| formula | symmetry | case | method | remark | result | measured |
|---|---|---|---|---|---|---|
| C5Si7 | P3m1 | +3.6% shear strain between [1-100] and [0001] | PET-MAD-S 1.6 (machine-learned potential) | - | E_strained − E_unstrained 4.915 meV atom⁻¹; τ 3.797 GPa | - |
| CdZnTe2 | P3m1 | +1.5% biaxial strain in the (0001) plane | hybrid DFT (HSE06) | - | calculated bandgap energy 1.66 eV | - |
| Hf4NbTa5Si6 | P3 | - | DFT (LDA) | - | calculated bandgap energy 0.00 eV | - |
| ordered SnS1.5Se0.5 | Pm | under biaxial strain of +1% in the (100) plane | DFT (LDA) | - | hole effective mass (harmonic mean over directions) 0.525 m_0; E_strained − E_unstrained 1.976 meV atom⁻¹; average in-plane stress (tensile positive) 1.376 GPa | - |
| SiSn | Pm-3m | - | DFT-PBEsol | - | average DOS within approximately ±0.2 eV of the Fermi level 0.553 states/eV per atom; mean Fermi speed 13.17 10⁵ m/s | - |
| MgBe2N2 | P-3m1 | - | PET-OMat-S (machine-learned potential) | without LO-TO splitting | highest Γ-point phonon frequency 793 cm^-1 | - |
| CsZrCl3 | P63/mmc | - | PET-OMat-S (machine-learned potential) | - | enthalpy of formation -1.87 eV/atom | - |
| PtPdSe4 | P21/c | under biaxial strain of +1% in the (001) plane | rev-vdW-DF2 | - | lattice parameter along the a axis 5.983 angstrom; b lattice parameter 7.869 angstrom; cell length c 5.766 angstrom; mass per unit volume 7.554 g/cm³; average nearest-neighbor distance 2.455 angstrom; minimum distance from Se to its nearest neighbors 2.444 angstrom | - |
| Sn3GeSi3 | Cm | under +2.25% shear between [001] and [010] | DFT-PBEsol | - | average DOS within approximately ±0.4 eV of the Fermi level 0.088 states/eV per atom; E_strained − E_unstrained 1.760 meV atom⁻¹; τ 0.965 GPa | - |
| TiMo | Cmmm | - | r2SCAN+rVV10 | doubtful: it includes the strain energy of another functional's geometry | enthalpy of formation -0.07 eV/atom | - |
| InAsSTe2 | - | sheet, on the lattice of InSbSTe2 | PW91 | doubtful | electron affinity 5.75 eV | - |
| LuNi2B2C | I4/mmm | at a pressure of 6 GPa | DFT-PBE | - | lattice parameter along the a axis 3.437 angstrom; cell length c 10.45 angstrom; mass per unit volume 8.769 g/cm³; average nearest-neighbor distance 1.832 angstrom; minimum distance from C to its nearest neighbors 1.483 angstrom; longest C bond length in the first coordination shell 1.483 angstrom | LuNi2B2C (I4/mmm) at ambient pressure: a = 3.464, c = 10.631 Å (diffraction) |
| K2NiO2 | I4/mmm | - | SevenNet-l3i5 (machine-learned potential) | - | lowest Γ-point phonon frequency excluding acoustic modes (imaginary reported as negative) 100.2 cm^-1 | - |
| Fe3Rh3AsP2 | Pm | - | MACE-MPA-0 (machine-learned potential) | without LO-TO splitting | highest Γ-point phonon frequency 368 cm^-1 | - |
| BP | P-6m2 | - | DFT (LDA) | - | V/N 15.4 A^3/atom | BP (F-43m): volume = 11.77 Å³/atom (diffraction) |
| ordered Mg0.5Zn0.5O | R-3m | under biaxial strain of +2.4% in the (0001) plane | HSE06@PBE | - | calculated bandgap energy 4.22 eV | Mg0.5Zn0.5O (alloy): band gap = 4.5 eV (film) |
| FeAl | Pm-3m | under biaxial strain of -1% in the (001) plane | DFT-PBEsol | - | magnetic moment 0.36 Bohr magnetons per atom | - |
| Li7Ge2 | Cmmm | - | DFT-PBE | - | average DOS within approximately ±0.4 eV of the Fermi level 0.144 states/eV per atom; GH 26.72 GPa; Young's modulus (Voigt–Reuss–Hill average) 62.23 GPa; νH 0.165; longitudinal sound speed in the polycrystalline material 5.310 km/s; transverse wave speed cT in a polycrystalline solid 3.365 km/s | - |
| rock salt CaS | Fm-3m | at a pressure of 0.5 GPa | r2SCAN+D4 | - | electron effective mass m* 0.42 m_0 | - |
| ordered GaP0.2As0.8 | R3m | - | TPSS | doubtful: it includes the strain energy of another functional's geometry | enthalpy of formation -0.35 eV/atom | - |
| Zr2Zn | I4/mmm | - | DFT-PBEsol | - | average DOS within approximately ±0.2 eV of the Fermi level 1.084 states/eV per atom; mean Fermi speed 3.326 10⁵ m/s; free-carrier plasma energy averaged over all directions 4.463 eV; ħω_p,ab 4.707 eV; ħω_p,c 3.932 eV; (ρλ)_avg over directions 9.547 10⁻¹⁶ Ω m² | - |
| Li2AuSn | F-43m | -2.4% biaxial strain in the (111) plane | SevenNet-l3i5 (machine-learned potential) | - | V/N 17.1 A^3/atom | unstrained Li2AuSn (F-43m): volume = 16.68 Å³/atom (diffraction) |
| Ge2V2Te5 | P-3m1 | - | rev-vdW-DF2 | - | V/N 25.8 A^3/atom | - |
| ZnSiN2 | R3m | - | hybrid DFT (HSE06) | - | calculated bandgap energy 1.96 eV | - |